First-principles data

DD-r2SCANH gives the Sb_Ge defect in MnYGeO5 [P-1, triclinic] (1-in-4 replacement) a calculated maximum gap around the Fermi energy of 3.128 eV, a calculated energy gap between occupied and unoccupied states of 3.128 eV, a net magnetic moment of the simulation cell (spin only) of 1 Bohr magnetons and a maximum local spin moment of 4.349 Bohr magnetons.
HSE predicts that Ga5In3Sb8 [Pmm2, orthorhombic] has a calculated maximum gap around the Fermi energy of 0.348 eV and a calculated energy gap between occupied and unoccupied states of 0.348 eV.
HSE predicts that the Al_Si defect in C40 WSi2 (1-in-18 replacement) has a calculated maximum gap around the Fermi energy of 0.243 eV and a calculated energy gap between occupied and unoccupied states of 0.000 eV. Experimentally, WSi2 (hexagonal, P6222) has a band gap of 0.4 eV (film, resistivity vs temperature).
HSE predicts that the Pb_B defect in CuBO2 [I-42d, tetragonal] (1-in-10 replacement) has a calculated maximum gap around the Fermi energy of 2.599 eV, a calculated energy gap between occupied and unoccupied states of 0.112 eV, a net magnetic moment of the simulation cell (spin only) of 1 Bohr magnetons and a maximum local spin moment of 0.615 Bohr magnetons.
r2SCAN+rVV10 predicts that TaKO3 [Pm-3m, cubic] has a calculated maximum gap around the Fermi energy of 2.631 eV and a calculated energy gap between occupied and unoccupied states of 2.631 eV. In experiments on TaKO3 (Pm-3m), the band gap is 3.6 eV (powder, diffuse reflectance absorption spectroscopy).
HSE predicts that the neutral H_i defect in ZnCd5Te6 [Pm, monoclinic] (supercell of 24 atoms) has a calculated maximum gap around the Fermi energy of 1.022 eV and a calculated energy gap between occupied and unoccupied states of 0.000 eV.
r2SCAN+D3(BJ) predicts that the neutral Va_La defect in LaF2I [R-3m, rhombohedral] (supercell of 32 atoms) has a calculated maximum gap around the Fermi energy of 2.120 eV and a calculated energy gap between occupied and unoccupied states of 0.000 eV.
HSE gives the Sb_Ge defect (site 4 of 6) in SnGe11 [C2, monoclinic] (1-in-22 replacement) a calculated maximum gap around the Fermi energy of 0.491 eV and a calculated energy gap between occupied and unoccupied states of 0.000 eV.
r²SCAN gives the Cl_Se defect (site 2 of 2) in Cd4Se3Te [P-4m2, tetragonal] (1-in-12 replacement) a calculated maximum gap around the Fermi energy of 0.803 eV and a calculated energy gap between occupied and unoccupied states of 0.000 eV.
GW (G0W0@r2SCAN) predicts that Zn5Cd3S2Te6 [Cm, monoclinic] has a calculated maximum gap around the Fermi energy of 1.245 eV and a calculated energy gap between occupied and unoccupied states of 1.245 eV.
B3PW91 gives SbGaTe3 [P-1, triclinic] a calculated maximum gap around the Fermi energy of 0.938 eV and a calculated energy gap between occupied and unoccupied states of 0.938 eV.
HSE predicts that Ga substituting for Si in Ag2SiS3 [Cmc21] (1 in 6) has a calculated maximum gap around the Fermi energy of 2.248 eV and a calculated energy gap between occupied and unoccupied states of 0.000 eV.
HSE predicts that the In_Mg defect in Sn2Mg2P3As [C2, monoclinic] (1-in-12 replacement) has a calculated maximum gap around the Fermi energy of 1.704 eV and a calculated energy gap between occupied and unoccupied states of 0.000 eV.
rVV10 predicts that Bi2Ge3O9 [P6_3/m, hexagonal] has a calculated maximum gap around the Fermi energy of 2.725 eV and a calculated energy gap between occupied and unoccupied states of 2.725 eV.
HSE predicts that the As_Te defect (next to 1 In and 2 Sb) in a sheet of InBiSb2Te6 (1-in-12 replacement) (remark: doubtful: the moment doesn't fit the electron count, so bands are partly filled on this k-mesh) has a calculated maximum gap around the Fermi energy of 0.376 eV, a calculated energy gap between occupied and unoccupied states of 0.000 eV, a net magnetic moment of the simulation cell (spin only) of 0.500 Bohr magnetons and a maximum local spin moment of 0.130 Bohr magnetons.
r²SCAN gives the Ca_Y defect (site 1 of 4) in Al4Y4O11 [Pm, monoclinic] (1-in-8 replacement) (remark: doubtful) a calculated maximum gap around the Fermi energy of 2.318 eV.